* hexagonal InTi₄GeN₂ (#187): LDA calculated VBM–CBM gap 0.00 eV
* monoclinic ordered Cd₀.₂Zn₀.₈Se₀.₄Te₀.₆ (#8), (010) face, 4.2 Å film: HISS calculated VBM–CBM gap 3.44 eV
* Ga5PAs2Sb2 (I-4m2), (100) surface, 8.2 Å film: optB88-vdW calculated VBM–CBM gap 0.49 eV
* B19 AuTi (#51), (100) face, 18.4 Å film: HSE06 calculated VBM–CBM gap 0.00 eV
* orthorhombic Gd₂S₃ (gadolinium sulfide) (#62): HSE12 calculated VBM–CBM gap 1.43 eV; vs measured: Gd2S3 (phase not stated): band gap 2.55 eV
* monoclinic Ni₂NbTe₂Se (#11), two-dimensional structure, 1 layer: SCAN+rVV10 calculated VBM–CBM gap 0.00 eV
* monoclinic ordered In₀.₇₅Ga₀.₂₅Se₀.₅S₀.₅ (#6): HSE06@PBE calculated VBM–CBM gap 1.36 eV
* monoclinic AgAsO₃ (#12), (110) face, 4.1 Å film: HSE06 calculated VBM–CBM gap 3.15 eV
* tetragonal Fe₂Ba₂OSe₂F₂ (#139): HSE06 (remark: doubtful) calculated VBM–CBM gap 1.64 eV
* monoclinic BiCaO₂Cl (#11): SCAN+rVV10 calculated VBM–CBM gap 3.85 eV
* Pt5Pd (P4/mmm): r²SCAN-L calculated VBM–CBM gap 0.00 eV
* tetragonal ScZrRuIn intermetallic (#99): HSE06 calculated VBM–CBM gap 0.00 eV
* monoclinic Pb₃Zn₂S₅ (lead zinc sulfide) (#12), (010) face, 4.1 Å film: HSEsol+SOC calculated VBM–CBM gap 2.30 eV
* cubic Ti₆ZnGa intermetallic (#200): PBEsol+DMFT calculated VBM–CBM gap 0.00 eV
* monoclinic Sc₅S₆ (scandium sulfide) (#12), (010) face, 5.4 Å film: HSE06 calculated VBM–CBM gap 0.00 eV
* rhombohedral MnS₂ (manganese sulfide) (#166), two-dimensional structure, 1 layer: HSE06 (remark: doubtful) calculated VBM–CBM gap 0.59 eV; vs measured: bulk MnS2 (Pa-3): band gap 2.0 eV (approximate value quoted from Zhou et al.)